Computed values

Compound, Space group, System, Method, Remark, Result, lab value
D019 Fe₃Ga, -, -, PBEsol+SOC, -, calculated VBM–CBM gap 0.00 eV, -
tetragonal Li₂SrTiO₄, I-42m, -, r2SCAN, -, effective mass of electrons 2.88 m0, -
rock-salt ZnS, Fm-3m, -, LAK, -, volume per atom 16.8 Å³ per atom, "ZnS (8-layer polytype, P63mc): volume 19.71 Å³/atom (diffraction)"
Pt2CuAs, Fm-3m, -, HSE06, -, lowest zone-center optical phonon frequency (negative if imaginary) 94.16 cm-1, -
ScZrRh2, Fm-3m, -, HSE06, -, calculated VBM–CBM gap 0.00 eV, -
PbZnSe2, Pmn21, on the lattice of HgZnSe2, GW (G0W0@r²SCAN), "doubtful: a control may not isolate what it is meant to, or may not be quite as described", calculated VBM–CBM gap 1.10 eV, -
ScLa, P-6m2, -, PET-OMat-S (machine-learned potential), -, enthalpy of formation 0.12 eV atom⁻¹, -
orthorhombic Pb₃CdTe₄, Pmmm, +2% (001) biaxial strain, r2SCAN, -, maximum first-shell Cd–neighbour separation r_max 3.303 Å; out-of-plane strain ε⊥ for the (001) orientation -1.301 %, -
Ta2NbN3, Ima2, -, HSE06, -, D(E) averaged from about 0.4 eV below to about 0.4 eV above EF 0.084 states/eV per atom, -
cubic VCo₃Se₄, P-43m, -, HSE06, -, enthalpy of formation -0.10 eV atom⁻¹, -
trigonal S (sulfur), P3₂21, [1-100]–[11-20] shear strain: +2.4%, HSE06+D3, without LO-TO splitting, highest phonon wavenumber at q = 0 (without LO–TO splitting) 524 cm-1, "unstrained S (orthorhombic (rhombic), Fddd): highest zone-centre phonon 473 cm⁻¹ (polycrystal, 300 K, Raman-active Ag internal mode, Raman scattering)"
8H-SiC, P63mc, at 2.5 GPa, GLLB-SC, -, calculated VBM–CBM gap 3.04 eV, "SiC (8H, P63mc) at ambient pressure: band gap 2.86 eV (indirect, exciton gap)"
tetragonal CdGa₂Se₄ (cadmium gallium selenide), P-42m, -, r2SCAN, -, volume per atom 26.1 Å³ per atom, CdGa2Se4 (I-4): volume 25.28 Å³/atom (diffraction)
SrPt2Cd3, P6/mmm, -, HSE06, -, elastic stiffness c33 161.7 GPa; elastic stiffness c44 38.67 GPa; VRH Poisson's ratio 0.329; longitudinal wave speed cL in a polycrystal 3.436 km/s; polycrystalline shear wave velocity 1.733 km/s; θD from the mean sound velocity 205.6 K, -
TiAl3-type Pd₃In, -, -, r²SCAN+SOC, -, volume per atom 16.0 Å³ per atom, -
monoclinic InGaAl₄N₃P₃, Cm, -, PBE0, -, calculated VBM–CBM gap 1.75 eV, -
rhombohedral Hg₃Zn₂S₅, R3m, same cell size and shape as Hg₃Zn₂Se₅, HISS+SOC, -, calculated smallest valence-to-conduction band gap at the same k-point 1.135 eV, -
orthorhombic In₃BSbAs₃, Amm2, -, optPBE-vdW, -, lowest zone-center optical phonon frequency (negative if imaginary) 36.05 cm-1, -
trigonal GeTe₂ (germanium ditelluride), P-3m1, -, r2SCAN, -, volume per atom 27.6 Å³ per atom, -
triclinic Ga₂Si₂S₃O₃, P1, -, r2SCAN, -, volume per atom 16.2 Å³ per atom, -
orthorhombic Sr₂Au₂AsPO₈, Amm2, -, AM05, -, calculated VBM–CBM gap 1.36 eV, -
trigonal Zr₃AlC₂N₂, P3m1, -, HSE06, -, D(E) averaged from about 0.2 eV below to about 0.2 eV above EF 0.196 states/eV per atom, -
monoclinic Rb₄HClBr₂, P2/m, uniaxial strain ε = -3% along [001], DD-r²SCANH, -, calculated VBM–CBM gap 6.47 eV, -
tetragonal EuZn, P4/mmm, -, r2SCAN, -, volume per atom 25.8 Å³ per atom, EuZn (Pm-3m): volume 27.61 Å³/atom (diffraction)
YAP (yttrium orthoaluminate), -, uniaxial strain ε = +1.2% along [100], r2SCAN, -, "lowest zone-center optical phonon frequency (negative if imaginary) 131.1 cm-1; relative permittivity εr (electronic contribution, averaged over directions) 3.837; static refractive index n(0) averaged over directions 1.959", "unstrained YAlO3 (Pnma): refractive index 1.95 (298 K, Ce-activated); unstrained YAlO3 (orthorhombic distorted perovskite (Pbnm), Pnma): electronic permittivity 3.677 (single crystal, along a, 300 K, spectroscopic ellipsometry)"
monoclinic CoNi₃Fe₂, P2/m, -, r2SCAN, -, net magnetic moment μ 1.64 Bohr magnetons per atom, -
tetragonal CaLa₃Fe₄C₄, I4mm, -, BEEF-vdW, -, D(E) averaged from about 0.4 eV below to about 0.4 eV above EF 0.987 states/eV per atom; CaFeC–LaFeC mixing energy (P4/nmm endmembers as reference) 6.470 meV/atom, -
rhombohedral In₃AlAs₃P, R3m, -, PET-MAD-S 1.6 (machine-learned potential), -, "average κL at room temperature 17.31 W m-1 K-1; in-plane (⊥ c) lattice thermal conductivity at room temperature 20.06 W m-1 K-1; c-axis component of the lattice thermal conductivity tensor at room temperature 11.81 W m-1 K-1; isotopically pure lattice thermal conductivity κ_pure at room temperature, averaged over x, y and z 17.33 W m-1 K-1", -
cubic Cs₂KAlCl₆, Fm-3m, -, r2SCAN, -, VRH Poisson's ratio 0.281; longitudinal wave speed cL in a polycrystal 3.511 km/s; polycrystalline shear wave velocity 1.936 km/s; θD from the mean sound velocity 206.6 K, -
monoclinic BiSb₃O₈, C2, +2% (001) biaxial strain, PBEsol, -, ΔE vs. the undeformed cell 7.039 meV/atom; average in-plane stress (tensile positive) 4.258 GPa, -
orthorhombic BaRhO₂, Cmcm, -, mBEEF, doubtful: it includes the strain energy of another functional's geometry, enthalpy of formation -1.94 eV atom⁻¹, -
hexagonal AuCuGa₂O₄, P-6m2, -, PBEsol, -, volume per atom 11.5 Å³ per atom, -